Computed values

ThCr2Si2-type ErFe2Ge2 (space group I4/mmm); PBEsol; volume 15.4 Å³ per atom
In2Ga2S3Se (space group Cm); PET-MAD-S 1.6+D3(BJ) (machine-learned potential); volume 24.6 Å³ per atom
Pt6Cu5Sb (space group Immm); PET-OMat-S (machine-learned potential); volume 14.5 Å³ per atom
A15 V3Si (space group Pm-3n); rev-vdW-DF2; volume 12.9 Å³ per atom; vs measured: volume = 13.15 Å³/atom (diffraction)
Ti2PtAl3 (space group Cmmm); EAM (force field) (remark: doubtful: it relaxed to a cell whose proportions differ from the given one's by over 8%); volume 16.5 Å³ per atom
barium calcium telluride (Ba4CaTe5) (space group R-3m, no. 166); PET-OMat-S (machine-learned potential); volume 42.0 Å³ per atom
lanthanum aluminum germanide (La3Al2Ge4) (space group C2/m, no. 12); PBEsol; volume 22.5 Å³ per atom
zirconium platinum germanide (Zr2PtGe2) (space group C2/m, no. 12); HSE06; volume 18.0 Å³ per atom
Ba8Sb3AsH4 (space group I4mm, no. 107); PET-MAD-S 1.6 (machine-learned potential); volume 31.4 Å³ per atom
Zn4Mg4TeSSe6 (space group Cm, no. 8); SevenNet-0 (machine-learned potential); volume 25.5 Å³ per atom
barium palladium oxide (BaPdO3) (space group P6_3mc, no. 186); BLYP; volume 16.3 Å³ per atom
Mo-Pt-Ni compound MoPtNi2 (space group I-4m2, no. 119); EAM (force field); volume 12.9 Å³ per atom